DFT results

An atomically thin sheet of HfSSe was studied in HSE06 (remark: doubtful), where its ionization potential equals 6.2 eV.

In experiments on HgKSb (P63/mmc), the band gap is 0.2 eV (roughly, an indirect gap, at 10 K, by angle-resolved photoemission, on a single crystal). HgKSb [P6₃/mmc] (uniaxially strained by -1.5% along [11̄00]) was studied in PBEsol, where its computed band gap equals 0.0 eV.

ordered Si₂.₅Ge₁.₅C [I4̄m2] ((001)-plane biaxial strain: +2%) was studied in PBEsol, where its average volume per atom equals 16 A^3/atom.

In the lab, unstrained Si (Ia-3) shows a volume of 18.26 Å³/atom (diffraction). BC8 Si ((001)-plane biaxial strain: +3%) was studied in PBEsol, where its average volume per atom equals 19 A^3/atom.

NbTaTi₂Si₂Ge₂ [Pmm2] ((010)-plane biaxial strain: -1%) was studied in PBE, where its average volume per atom equals 16 A^3/atom.

Within PBE, PdLiSi₂ [Cmcm] (constrained to the LiNiSi₂ lattice) is found to have a N(E) within ~0.2 eV of E_F of 0.357 states/eV per atom.

VTi₂Hf₂N₅ [R3̄m] was studied in PBE, where its unit cell dimension a equals 3.083 Å, its lattice constant c equals 37.47 Å, its theoretical density equals 9.268 g/cm^3, its mean distance to the closest neighbouring atom equals 2.164 Å, its shortest bond length from N to its first coordination sphere equals 2.120 Å and its longest N bond length in the first coordination shell equals 2.236 Å.

WNbCN [P3m1] was studied in r²SCAN, where its N(E) within ~0.2 eV of E_F equals 0.104 states/eV per atom.

Within PET-OMat-S (machine-learned potential), CuCo [Cm] is found to have an average volume per atom of 11 A^3/atom.

Within r²SCAN, PbTiSr₂O₆ [P4/mmm] is found to have an enthalpy of formation of -2.6 eV atom⁻¹.

Within PBEsol, V₄SrCs₂O₁₂ [P4/mmm] is found to have an enthalpy of formation of -2.6 eV atom⁻¹.

In the lab, SiO2 (P42/mnm) shows an optical gap of 8.75 eV (single crystal, 290 K, optical absorption threshold). fluorite-type SiO2 [Fm-3m] was studied in WC, where its computed smallest valence-to-conduction band gap at the same k-point equals 1.843 eV.

Within PBEsol, Mn4NiZn5 [Cmmm] (+3% biaxial strain in the (001) plane, other dimensions held) is found to have a mean distance to the closest neighbouring atom of 2.549 Å, a shortest bond length from Mn to its first coordination sphere of 2.582 Å and a longest Mn bond length in the first coordination shell of 3.122 Å.

Within Stillinger-Weber (force field), Hg₂Cd₂S₃Se [Pmm2] is found to have an average volume per atom of 26 A^3/atom.

In experiments on SnSe2 (P-3m1), the volume is 25.73 Å³/atom (diffraction). Within LDA, 4H-SnSe2 [P63mc] is found to have an average volume per atom of 25 A^3/atom.

As measured, HgTe (zinc blende, F-43m) has a highest zone-centre phonon of 116 cm⁻¹ (film, 1.5 K, resonant Raman scattering). zinc-blende HgTe (uniaxially strained by +0.8% along [001]) was studied in revPBE+D3(BJ) (remark: without LO-TO splitting), where its top zone-centre optical mode equals 116 cm^-1.

Within PET-OMat-S (machine-learned potential), cubic BaF₂ [Fm3̄m] (uniaxially strained by -0.8% along [111]) is found to have an E(ε) − E(0) of 0.264 meV atom⁻¹ and a uniaxial normal stress (compression negative) of -0.521 GPa.

Within PBE, Al₂ZnPdBe₂ [Pm] is found to have an average volume per atom of 15 A^3/atom.

As measured, unstrained HfO2 (phase not stated) has a band gap of 5.65 eV (indirect). Within HSE06, HfO₂ [I4₁/amd] (constrained to the TiO₂ lattice) is found to have a computed band gap of 6.2 eV.

Within r²SCAN, VAg₇O₆ [R3] is found to have a maximum atom-resolved spin moment of 0.000 Bohr magnetons.

Measurements on unstrained YN (Fm-3m) find a smallest direct gap of 1.45 eV (powder, optical absorption edge). Within GW (G0W0 from PBE), rock-salt YN [Fm3̄m] (uniaxial ε_[110] = +1.6%, ε_⊥ = 0) is found to have a computed smallest valence-to-conduction band gap at the same k-point of 0.974 eV.

Within PBE, MgSi2 [P-3m1] is found to have a N(E) within ~0.2 eV of E_F of 0.198 states/eV per atom and a mean Fermi velocity ⟨v_F⟩ of 8.744 10⁵ m/s.

As measured, ZrF4 (P42/m) has a volume of 12.04 Å³/atom (293 K, diffraction). Within PBE+D3(BJ), ZrF₄ [Ccce] is found to have an average volume per atom of 12 A^3/atom.

In experiments on CuHgSBr (Pmma), the volume is 23.77 Å³/atom (diffraction). Within PET-MAD-S 1.6 (machine-learned potential), CuHgSBr [Pmma] is found to have an average volume per atom of 24 A^3/atom.

Within SevenNet-0 (machine-learned potential), GaInSc₂O₆ [R3] is found to have an elastic stiffness coefficient c44 of 64.35 GPa, a Poisson's ratio (Voigt–Reuss–Hill average) of 0.326, a longitudinal sound velocity v_l (polycrystalline) of 7.023 km s⁻¹, an aggregate shear-wave velocity V_S of 3.570 km s⁻¹ and a Debye temperature from elastic constants of 523.5 K.

Within PET-OMAD-S (machine-learned potential), TaNbAsP [Cm] (-0.75% uniaxial strain along [010]) is found to have an E(ε) − E(0) of 0.510 meV atom⁻¹ and a uniaxial normal stress (compression negative) of -1.403 GPa.

Within PBEsol, In2CuSn3 [P63/mmc] (on the lattice of Au2CuSn3) (remark: doubtful) is found to have a N(E) within ~0.4 eV of E_F of 0.420 states/eV per atom.

Within LDA (VWN), an atomically thin sheet of Re₃Te₂Se₂Br is found to have a computed band gap of 0.9 eV.

Within LAK, cubic perovskite GeTiO₃ is found to have a bulk elastic modulus of 187 GPa.

Within PBE, AgNaClBr [R3m] ((0001)-plane biaxial strain: +3%) is found to have an out-of-plane strain ε_⊥ for the (0001) orientation of -3.389 %.

Within HSE06, a sheet of Bi2Sb2SeTe5 (remark: doubtful) is found to have an ionization potential of 5.3 eV.

Within PBEsol, an atomically thin sheet of GeSe (ε_biax = +1.5% in plane) is found to have an E(ε) − E(0) of 3.228 meV atom⁻¹ and a mean normal membrane stress (tension positive) of 0.962 N/m.